Computed values

We ran r2SCAN+U on NiO5Te2 (space group Pnma) and found that its cell volume per atom is 14 A^3/atom. In the lab, NiO5Te2 (Pnma) shows a volume of 14.20 Å³/atom (diffraction).
We ran r²SCAN on Ca2Cu3Ga6 (space group R-3c) and found that its cell volume per atom is 17 A^3/atom.
We ran r²SCAN on La3Pd4Zn7 (space group Immm) and found that its cell volume per atom is 19 A^3/atom.
We ran r²SCAN on monoclinic PdSe2 and found that its cell volume per atom is 21 A^3/atom. As measured, PdSe2 (Pbca) has a volume of 21.20 Å³/atom (diffraction).
We ran r²SCAN on N6Ti5Zn (space group C2/m) and found that its cell volume per atom is 10 A^3/atom.
We ran r²SCAN on ErInLu (space group P6_3/mmc) and found that its cell volume per atom is 27 A^3/atom.
When AgKTe3Zr (space group P2_1/m) is calculated with r²SCAN, the cell volume per atom is 32 A^3/atom.
We ran r²SCAN on B2ReTa2 (space group P4/mbm) and found that its cell volume per atom is 12 A^3/atom.
We ran HSE06+D3 on Ca2I2Te (space group R-3m) and found that its cell volume per atom is 35 A^3/atom.
We ran r²SCAN on ordered InSb0.5P0.5 (space group R3m) and found that its cell volume per atom is 30 A^3/atom.
We ran r²SCAN on Ru4SiTi3 (space group P4/mmm) and found that its cell volume per atom is 14 A^3/atom.
When RhZn7 (space group Fm-3m) is calculated with r²SCAN, the cell volume per atom is 14 A^3/atom.
We ran r²SCAN on KNd2NbO6 (space group P21/c) and found that its cell volume per atom is 15 A^3/atom.
When AgMg2GaS4 (space group Pmn21) is calculated with r²SCAN, the cell volume per atom is 22 A^3/atom.
When Gd2OSe2 (space group Pnma) is calculated with r²SCAN, the cell volume per atom is 23 A^3/atom. Experiment gives it a volume of 22.22 Å³/atom (153 K, diffraction).
When As4BeGe2Mg (space group I-4) is calculated with HSE, the cell volume per atom is 22 A^3/atom.
When Ag4Bi2O5 (space group Pnna) is calculated with r2SCANh, the cell volume per atom is 17 A^3/atom. Experiment gives it a volume of 16.22 Å³/atom (diffraction).
We ran r²SCAN on Sr4OF6 (space group P42/nmc) and found that its cell volume per atom is 18 A^3/atom.
We ran HSE06+D3 on Ba3Br2O5Sc2 (space group I4/mmm) and found that its cell volume per atom is 18 A^3/atom.
We ran r²SCAN on BaInSn (space group P6_3/mmc) and found that its cell volume per atom is 35 A^3/atom.
When Sc2Si (space group Pnma) is calculated with r2SCAN+rVV10, the cell volume per atom is 20 A^3/atom.
When Al2CuO4 (space group I4_1/amd) is calculated with r2SCAN+U, the cell volume per atom is 9 A^3/atom. Measurements on Al2CuO4 (Fd-3m) find a volume of 9.40 Å³/atom (diffraction).
We ran r²SCAN on S3Sc4 (space group Pm-3m) and found that its cell volume per atom is 19 A^3/atom.
When Mo7W5 (space group P2/m) is calculated with r²SCAN, the cell volume per atom is 16 A^3/atom.
We ran r²SCAN on Ca2InRh3 (space group R-3m) and found that its cell volume per atom is 19 A^3/atom.
We ran HSE on Li7NbO6 (space group R3) and found that its cell volume per atom is 9 A^3/atom.
We ran r²SCAN on high-temperature BaGeO3 and found that its cell volume per atom is 17 A^3/atom.
We ran r2SCAN+rVV10 on ordered AlSb0.5As0.5 (space group I-42d) and found that its cell volume per atom is 26 A^3/atom.
When InScSe2 (space group R-3m) is calculated with r²SCAN, the cell volume per atom is 26 A^3/atom.
We ran HSE on arsenopyrite-type RhP2 (space group P21/c) and found that its cell volume per atom is 15 A^3/atom.
When BaCoO2 (space group P3121) is calculated with r2SCAN+U+rVV10, the cell volume per atom is 17 A^3/atom. As measured, BaCoO2 (P3121) has a volume of 16.62 Å³/atom (diffraction).
When C2Hf3O (space group C2/m) is calculated with r²SCAN, the cell volume per atom is 12 A^3/atom.